Calculated properties

Formula; Symmetry; System; Theory; Remark; Result; measured
open-framework elemental silicon (Si24); -; under biaxial strain of +3% in the (100) plane; r2SCAN+rVV10; -; calculated band gap 0.56 eV; unstrained Si (Si24, Cmcm): band gap = 1.35 eV (quasi-direct)
BrMnN; P-6m2, no. 187; at the lattice parameters of ReNBr; HSE06; -; calculated band gap 0.00 eV; -
N₃Sc₂Y; Cmcm, no. 63; uniaxially strained by -2.25% along [010]; r2SCAN; -; cell volume per atom 14.6 Å^3/atom; -
N₂PbSi; P3m1, no. 156; +1% (0001) biaxial strain, out-of-plane dimension fixed; HSE06@PBE; -; calculated Eg (direct) 1.981 eV; -
CdO; Fm-3m; -; r2SCAN; doubtful: it includes the strain energy of another functional's geometry; formation enthalpy -1.26 eV/atom; formation enthalpy = -1.319 eV/atom (298 K)
GeTa; F-43m, no. 216; 4 GPa; PBEsol; -; cell volume per atom 23.2 Å^3/atom; -
ScTlS2; P63/mmc; -; PBE; -; "unit-cell edge length a 3.805 Å; c lattice constant 15.01 Å; ρ_calc 5.531 g/cm3; avg. NN distance rNN 2.762 Å; shortest Tl–neighbor distance in the first coordination shell 3.207 Å; longest Tl bond length in the first coordination shell 3.207 Å"; a = 3.761, c = 14.942 Å (powder)
S₅TeZn₆; P3m1, no. 156; -; revPBE; doubtful: the gap is so narrow that the bands may be inverted; orientationally averaged effective hole mass (harmonic average) 0.299 m_0; -